We ran PBE on NbKSe2 [#194] (remark: without LO-TO splitting) and found that its highest Γ-point phonon frequency is 296 cm^-1.
When Cd2MgS3 [#44] is calculated with PBEsol (remark: without LO-TO splitting), the highest Γ-point phonon frequency is 339 cm^-1.
When Sn2GeSiO8 [#82] is calculated with MACE-MPA-0 (machine-learned potential) (remark: without LO-TO splitting), the highest Γ-point phonon frequency is 822 cm^-1.
We ran MACE-MPA-0 (machine-learned potential) on RuW2NbO8 [Cmmm] (remark: doubtful: it relaxed to a cell whose proportions differ from the given one's by over 8%; without LO-TO splitting) and found that its highest Γ-point phonon frequency is 649 cm^-1.
When unstrained GaSb (zinc blende, F-43m) is measured, the highest zone-centre phonon is 225.6 cm⁻¹ (Raman scattering). We ran PW91 on wurtzite GaSb [P63mc] (-1% uniaxial strain along [11-20]) (remark: without LO-TO splitting) and found that its highest Γ-point phonon frequency is 219 cm^-1.
We ran SevenNet-0 (machine-learned potential) on tetrataenite (FeNi) ([001] axis strained uniaxially by -1.6%) (remark: without LO-TO splitting) and found that its highest Γ-point phonon frequency is 286 cm^-1.
Experiment gives unstrained InP (zincblende, F-43m) a highest zone-centre phonon of 308.2 cm⁻¹ (4.2 K, quoted from earlier work). When WZ InP ([0001] axis strained uniaxially by -1%) is calculated with r2SCAN (remark: without LO-TO splitting), the highest Γ-point phonon frequency is 337 cm^-1.
We ran LDA on CuAg3Cl2Br2 [#166] (remark: without LO-TO splitting) and found that its highest Γ-point phonon frequency is 241 cm^-1.
We ran PET-OMAD-S (machine-learned potential) on CaGa2P2 [P63/mmc] (at 1 GPa) (remark: without LO-TO splitting) and found that its highest Γ-point phonon frequency is 313 cm^-1.
We ran PBE on SrFI [#129] (remark: without LO-TO splitting) and found that its highest Γ-point phonon frequency is 292 cm^-1.
We ran SevenNet-l3i5 (machine-learned potential) on BaLiTeF [P4/nmm] (remark: without LO-TO splitting) and found that its highest Γ-point phonon frequency is 319 cm^-1.
We ran PBEsol on BiTh2N2 [#139] (at 1 gigapascals) (remark: without LO-TO splitting) and found that its highest Γ-point phonon frequency is 552 cm^-1.
When Na6SbBi [#187] ([0001] axis strained uniaxially by +2%) is calculated with PBEsol (remark: without LO-TO splitting), the highest Γ-point phonon frequency is 189 cm^-1.
When L12 Ti3Al [Pm-3m] is calculated with PBEsol (remark: without LO-TO splitting), the highest Γ-point phonon frequency is 301 cm^-1.
Experiment gives CuI (F-43m) a highest zone-centre phonon of 126 cm⁻¹ (300 K, inelastic neutron scattering). We ran PBE+D3(BJ) on wurtzite CuI (remark: without LO-TO splitting) and found that its highest Γ-point phonon frequency is 156 cm^-1.
When AlGaAg2O4 [#164] is calculated with SevenNet-l3i5 (machine-learned potential) (remark: without LO-TO splitting), the highest Γ-point phonon frequency is 676 cm^-1.